Experimentally, MgTe (phase not stated) has a band gap of 3.5 eV (approximate value). B8 MgTe was studied in HSE06@PBE, where its calculated band gap equals 1.49 eV. Nb2Mo2S5Se3 (space group P3m1, No. 156) was studied in PBE+D3(BJ), where its formation energy equals -0.94 eV per atom. A sheet of Sb2Te3 (+3% biaxial strain in its plane) was studied in CHGNet 0.3.0 (machine-learned potential) (remark: without LO-TO splitting), where its highest zone-center phonon equals 99 cm⁻¹. W2Re2Se7Te (space group Pm, No. 6) ([100] axis strained uniaxially by +1.5%) was studied in PBE+D3(BJ), where its density of states within about 0.4 eV of the Fermi level equals 0.166 states/eV per atom, its energy relative to the unstrained cell equals 2.028 meV/atom and its uniaxial stress, positive in tension equals 2.229 GPa. CuFeAsO4 (space group Pnma) was studied in r2SCAN meta-GGA, where its magnetic moment equals 0.00 μB per atom. Within WC, TiVO4 (space group Cmmm, No. 65) ([010] axis strained uniaxially by -3%) is found to have a magnetic moment of 0.17 μB per atom. Within r2SCAN meta-GGA, VSeO4 (space group P2_1/c, No. 14) (FM state) is found to have a volume of 12.9 Å³ per atom. Within r2SCAN meta-GGA, BaSrTiSnO6 (space group F-43m, No. 216) is found to have a hole mass (harmonic mean over directions) of 1.096 m_e. Within DFT (PBE), GaAlPSb (space group R3m, No. 160) is found to have a volume of 25.1 Å³ per atom. Experiment gives TiO2 (P42/mnm) a highest zone-centre phonon of 826 cm⁻¹ (rutile, single crystal, B2g mode). Within r2SCAN meta-GGA, rutile TiO2 (space group P4_2/mnm, No. 136) (remark: without LO-TO splitting) is found to have a highest zone-center phonon of 811 cm⁻¹. Within r2SCAN meta-GGA, In2Al2N3P (space group Pmm2) (+2.25% biaxial strain in the (001) plane) is found to have a longest distance from N to its first shell of neighbours of 2.201 Å and a strain normal to the (001) plane of -3.129 %. BiMnS3 (space group C2/m, No. 12) (+2.25% biaxial strain parallel to (010), zero out-of-plane strain) was studied in rev-vdW-DF2, where its largest spin moment on one atom equals 2.635 μB, its energy relative to the unstrained cell equals 4.574 meV/atom and its mean in-plane stress, positive in tension equals 1.576 GPa. Experiment gives LaRhGe3 (I4mm) a = 4.42, c = 10.046 Å (300 K, neutron powder diffraction). Within r2SCAN meta-GGA, LaRhGe3 (space group I4mm, No. 107) is found to have a lattice constant a of 4.437 Å, a lattice constant c of 10.08 Å, a density of 7.697 g/cm³, a mean distance to the nearest neighbour of 2.590 Å, a shortest distance from Ge to its first shell of neighbours of 2.409 Å and a longest distance from Ge to its first shell of neighbours of 2.733 Å. SnGeSeTe (space group Pmm2, No. 25) (+1.5% isotropic strain within the (001) plane) was studied in DFT (PBEsol), where its lattice constant a equals 4.215 Å, its lattice constant b equals 5.999 Å, its lattice constant c equals 4.405 Å, its density equals 5.932 g/cm³, its mean distance to the nearest neighbour equals 2.837 Å and its shortest distance from Te to its first shell of neighbours equals 2.997 Å. Within PBE+D3(BJ), MoSeTe (space group P2_1/m, No. 11) is found to have a lattice constant a of 6.290 Å, a lattice constant b of 3.284 Å, a lattice constant c of 13.15 Å, a density of 7.497 g/cm³, a mean distance to the nearest neighbour of 2.603 Å and a β of the conventional cell of 99.32 °. As measured, LuS (Fm-3m) has a formation enthalpy of -416.6 kJ/mol, or -2.159 eV/atom (powder, 298 K, Knudsen effusion mass spectrometry with Gibbs-Duhem integration). Within DFT (PBEsol), NaCl-type LuS is found to have a formation energy of -2.01 eV per atom. Within r2SCAN meta-GGA, PbSi4C5 (space group I-4m2, No. 119) is found to have a formation energy of 0.11 eV per atom. Within DFT-LDA, K2Li8TaNbO10 (space group P1, No. 1) (+1.6% isotropic strain within the (010) plane) (remark: doubtful) is found to have an electron effective mass of 5.01 electron masses. PbSi3Ge4 (space group Pm, No. 6) was studied in DFT (PBE), where its density equals 4.934 g/cm³, its mean distance to the nearest neighbour equals 2.468 Å, its lattice constant a equals 7.122 Å, its lattice constant b equals 4.082 Å, its lattice constant c equals 7.146 Å and its β of the conventional cell equals 109.5 °. Within DFT-LDA, PtNiGeSi (space group Pm, No. 6) is found to have a formation energy of -0.55 eV per atom. Within DFT (PBE), NbHfGa6 (space group C2/m, No. 12) is found to have a volume of 16.8 Å³ per atom. Within DFT (PBE), CaAl2ZrO6 (space group R32) is found to have a formation energy of -3.01 eV per atom. Within SevenNet-0 (machine-learned potential), KLaRuO4 (space group I4mm, No. 107) (+3% isotropic strain within the (001) plane) is found to have a volume of 14.7 Å³ per atom. Sc4AlN5 (space group Immm) was studied in r²SCAN+rVV10, where its volume equals 10.8 Å³ per atom. PtCdAl2 (space group P-3m1) was studied in DFT (PBE) (remark: doubtful: it includes the strain energy of another functional's geometry), where its formation energy equals -0.42 eV per atom. Within TPSS, ScNbMo2Fe2 (space group Imm2, No. 44) ([010] axis strained uniaxially by -0.5%) is found to have a density of states within about 0.2 eV of the Fermi level of 1.040 states/eV per atom. Cs2Ag2TiTe4 (space group P4_2/mcm, No. 132) was studied in PET-MAD-S 1.6 (machine-learned potential), where its volume equals 35.8 Å³ per atom. Within DFT (PBE), Pb2NI (space group R-3m) (remark: without LO-TO splitting) is found to have a highest zone-center phonon of 281 cm⁻¹. Experimentally, unstrained PbS (Fm-3m) has an electronic permittivity of 17.2 (298 K). Experimentally, unstrained PbS (galena, Fm-3m) has a refractive index of 4.3 (single crystal, absorbing crystal). B1 PbS (uniaxial ε_[111] = +3.6%, ε_⊥ = 0) was studied in DFT (PBE) (remark: doubtful), where its mean electronic relative permittivity equals 14.96 and its long-wavelength refractive index (mean over directions) equals 3.868. Within GFN1-xTB (tight binding), monoclinic Ga2O3 (uniaxial ε_[100] = +4.5%, ε_⊥ = 0) is found to have an energy relative to the unstrained cell of 10.27 meV/atom and a uniaxial stress, positive in tension of 5.896 GPa. ScIn2AlN4 (space group P4mm, No. 99) ([110] axis strained uniaxially by +1.6%) was studied in PET-OMAD-S (machine-learned potential), where its volume equals 11.4 Å³ per atom. Within optB88-vdW, ScSbSTe2 (space group R3m, No. 160) is found to have an elastic constant C44 of 26.17 GPa, a Poisson's ratio (Hill average) of 0.246, a longitudinal speed of sound in a polycrystal of 3.786 km/s, a transverse speed of sound in a polycrystal of 2.196 km/s and an elastic Debye temperature of 237.5 K.